Crystal	Space group	Case	Theory	Result	measured
C2 Mo2 Nb1	R-3m	-	DFT-LDA	volume 11.7 Å³/atom	-
C2 Si1 W1	Pmn21	-	DFT (PBEsol)	volume 11.5 Å³/atom	-
Zr2Zn3Ga	Pmm2	-	DFT (PBEsol)	density of states within about 0.2 eV of the Fermi level 0.518 states/eV per atom	-
RbSrH2F	P4/mmm	-	DFT (PBEsol)	hole mass (harmonic mean over directions) 0.760 m_e; shear modulus (Hill average) 16.59 GPa; Young's modulus (Hill average) 41.20 GPa; elastic constant C11 48.81 GPa; elastic constant C12 5.49 GPa	-
wolframite-type MgMoO4	-	ε_biax = -3.6% in the (001) plane	r2SCAN meta-GGA	volume 10.4 Å³/atom	unstrained MgMoO4 (C2/m): volume 13.23 Å³/atom (293 K, diffraction)
Co1 Ni1 Ta1	P63/mmc	with the lattice vectors of TaIrCo	r2SCAN meta-GGA	density of states within about 0.2 eV of the Fermi level 0.842 states/eV per atom; spin polarisation near the Fermi level 15.94 %; largest spin moment on one atom 0.329 μB	-
C1 Ge3 Si2	P3m1	ε_biax = +0.8% in the (11-20) plane	GFN1-xTB (tight binding)	volume 20.0 Å³/atom	-
Al1 Mg2 Nb1 O6	Fm-3m	-	HSE06 hybrid DFT	energy of formation -2.52 eV/atom	-